At the rSCAN level, the gallium aluminum arsenide GaAlAs2 [P3m1, #156] shows an average volume per atom of 22.9 Å³ per atom.
According to SevenNet-0 (machine-learned potential), intermetallic UPt2 [Cmcm, #63] has an average volume per atom of 19.4 Å³ per atom. Experiment gives UPt2 (Cmcm) a volume of 18.61 Å³/atom (diffraction).
At the DFT (r2SCAN) level, the cesium tantalum bromide CsTaBr6 [C2/m, #12] shows an average volume per atom of 39.1 Å³ per atom.
According to rVV10, the cadmium bismuth iodide CdBiI [P21/m, #11] has an average volume per atom of 36.7 Å³ per atom.
According to hybrid DFT (HSE06), ZnSe [R3m] has an average volume per atom of 23.2 Å³ per atom. In experiments on ZnSe (F-43m), the volume is 22.76 Å³/atom (diffraction).
At the DFT (r2SCAN) level, Cu4MnSi2S7 [C2] shows an average volume per atom of 17.9 Å³ per atom.
According to DFT (r2SCAN), MoSn3S6Se2 [C2/m, #12] (at 1 GPa) has an average volume per atom of 23.5 Å³ per atom.
At the MACE-MPA-0 (machine-learned potential) level, the scandium nickel chromium oxide ScNiCr2O6 [R3, #146] (-2.4% uniaxial strain along [11-20]) shows an average volume per atom of 10.3 Å³ per atom.
At the HSEsol level, intermetallic La4RhZn3 [Pmm2, #25] shows an average volume per atom of 25.9 Å³ per atom.
At the DFT (r2SCAN) level, the calcium indium fluoride CaInF6 [Fm-3m, #225] (+3% biaxial strain in the (001) plane) shows an average volume per atom of 21.2 Å³ per atom.
At the EAM (force field) level, intermetallic Ta2W3 [R-3m, #166] (-1.5% uniaxial strain along [0001]) shows an average volume per atom of 16.5 Å³ per atom.
According to HSE06+D3, CF4 phase II (at 4 GPa) (remark: doubtful: the pseudopotential, basis or grid may have caused an error) has an average volume per atom of 10.5 Å³ per atom. As measured, CF4 (C2/c) at ambient pressure has a volume of 13.32 Å³/atom (diffraction).
At the DFT (r2SCAN) level, GeMg4O5 [I4/mmm] (at 10 GPa) shows an average volume per atom of 9.6 Å³ per atom.
According to DFT (r2SCAN), the magnesium indium manganese sulfide Mg2In3MnS8 [R-3m, #166] has an average volume per atom of 21.7 Å³ per atom.
According to PET-MAD-S 1.6+D3(BJ) (machine-learned potential), C2As2F12N2Te4 [P21/c] has an average volume per atom of 18.3 Å³ per atom.
At the r2SCAN+D3(BJ) level, ReNb2WSe8 [Pmm2] shows an average volume per atom of 21.0 Å³ per atom.
According to DFT (r2SCAN), Y4Si5Ge3 [C2, #5] has an average volume per atom of 20.1 Å³ per atom.
At the DFT (r2SCAN) level, intermetallic HfNb3In2 [P1, #1] shows an average volume per atom of 19.7 Å³ per atom.
According to vdW-DF-cx, K2GeF6 [P-3m1] (-1.2% biaxial strain in the (0001) plane) has an average volume per atom of 14.4 Å³ per atom. Experiment gives unstrained K2GeF6 (P-3m1) a volume of 14.13 Å³/atom (diffraction).
At the PET-MAD-S 1.6 (machine-learned potential) level, the sodium mercury selenide NaHgSe [C2/m, #12] shows an average volume per atom of 28.8 Å³ per atom.
At the DFT-PBEsol level, YPd2Pb2 [I4/mmm] shows an average volume per atom of 23.2 Å³ per atom.
According to TPSS, intermetallic Y3Tl [Pm-3m, #221] (-1.5% biaxial strain in the (111) plane) has an average volume per atom of 27.7 Å³ per atom.
At the DFT (r2SCAN) level, the titanium ruthenium oxide TiRuO3 [R3c, #161] shows an average volume per atom of 10.3 Å³ per atom.
At the hybrid DFT (HSE06) level, tetragonal CsSnBr3 (-1.5% biaxial strain in the (001) plane) shows an average volume per atom of 38.9 Å³ per atom.